Computed values

monoclinic Hf<sub>3</sub>Ti<sub>2</sub>WN<sub>6</sub> (Pm) by PBEsol → theoretical density 11.90 g/cc, average nearest-neighbor distance 2.135 Å, cell length a 5.379 Å, lattice constant b 3.101 Å, c-axis length 7.523 Å, lattice parameter β (conventional cell) 90.31 deg
cubic Sr<sub>2</sub>HfSiO<sub>6</sub> (Fm-3m) by r2SCAN → theoretical density 6.847 g/cc, average nearest-neighbor distance 2.018 Å, cell length a 7.739 Å, ⟨d<sub>NN</sub>⟩ (Si site, 6-fold coordination) 1.806 Å
zinc-blende cadmium monoxide, biaxially strained by -2% in the (110) plane by PBEsol → theoretical density 6.625 g/cc, average nearest-neighbor distance 2.185 Å, shortest O nearest-neighbour distance 2.185 Å, distance from oxygen to the furthest atom in its first coordination sphere 2.192 Å, perpendicular strain ε<sub>⊥</sub> along the (110) normal 2.661 % [observed: unstrained CdO (cubic, Fm-3m): density 8.15 g/cm³ (298 K)]
orthorhombic TiNb<sub>3</sub>N<sub>2</sub> (Imm2) by r2SCAN → theoretical density 7.359 g/cc, average nearest-neighbor distance 2.095 Å, cell length a 4.223 Å, lattice constant b 4.432 Å, c-axis length 8.551 Å, ⟨d<sub>NN</sub>⟩ (Nb site, 3-fold coordination) 2.163 Å
hexagonal ordered CdS<sub>0.5</sub>Se<sub>0.5</sub> (P-6m2) by PBEsol → theoretical density 6.519 g/cc, average nearest-neighbor distance 2.761 Å, cell length a 3.902 Å, c-axis length 6.487 Å, ⟨d<sub>NN</sub>⟩ (Cd site, 6-fold coordination) 2.776 Å
Fe2LuSi2 (I4/mmm) by PBEsol → theoretical density 8.107 g/cc, average nearest-neighbor distance 2.387 Å, cell length a 3.873 Å, c-axis length 9.361 Å, ⟨d<sub>NN</sub>⟩ (Lu site, 16-fold coordination) 3.020 Å [observed: a = 3.875, c = 9.869 Å (powder X-ray diffraction)]
tetragonal CdSnO<sub>2</sub> (P4/nmm) by rev-vdW-DF2 → theoretical density 5.423 g/cc, average nearest-neighbor distance 2.255 Å, cell length a 4.140 Å, c-axis length 9.400 Å, ⟨d<sub>NN</sub>⟩ (Cd site, 4-fold coordination) 2.201 Å
rutile germanium oxide (P4<sub>2</sub>/mnm) by PBEsol → theoretical density 6.157 g/cc, average nearest-neighbor distance 1.883 Å, cell length a 4.424 Å, c-axis length 2.883 Å, ⟨d<sub>NN</sub>⟩ (Ge site, 6-fold coordination) 1.894 Å [observed: density 6.24 g/cm³ (tetragonal), a = 4.396 Å (298 K, X-ray powder diffraction)]
antifluorite disodium selenide, ε_[001] = +1%, uniaxial by PBE → theoretical density 2.583 g/cc, average nearest-neighbor distance 2.966 Å, shortest Se nearest-neighbour distance 2.966 Å, distance from selenium to the furthest atom in its first coordination sphere 2.966 Å, mean transverse strain ε<sub>trans</sub> -0.241 % [observed: unstrained Na2Se (C1, Fm-3m): density 2.625 g/cm³]
rhombohedral stannous sulfide (SnS) (R3m) by rev-vdW-DF2 → theoretical density 5.093 g/cc, average nearest-neighbor distance 2.898 Å, cell length a 4.112 Å, ⟨d<sub>NN</sub>⟩ (Sn site, 3-fold coordination) 2.898 Å [observed: SnS (orthorhombic, Pnma): density 5.08 g/cm³]
tetragonal Co<sub>8</sub>BN (P-42m) by PBEsol → theoretical density 8.054 g/cc, average nearest-neighbor distance 1.777 Å, cell length a 3.802 Å, c-axis length 7.080 Å, ⟨d<sub>NN</sub>⟩ (B site, 4-fold coordination) 1.821 Å
tiemannite (mercury(II) selenide), biaxially strained by -0.75% in the (001) plane by r2SCAN → theoretical density 7.882 g/cc, average nearest-neighbor distance 2.675 Å, shortest Hg nearest-neighbour distance 2.675 Å, distance from mercury to the furthest atom in its first coordination sphere 2.675 Å, perpendicular strain ε<sub>⊥</sub> along the (001) normal 1.153 % [observed: unstrained HgSe (tiemannite, F-43m): density 8.266 g/cm³]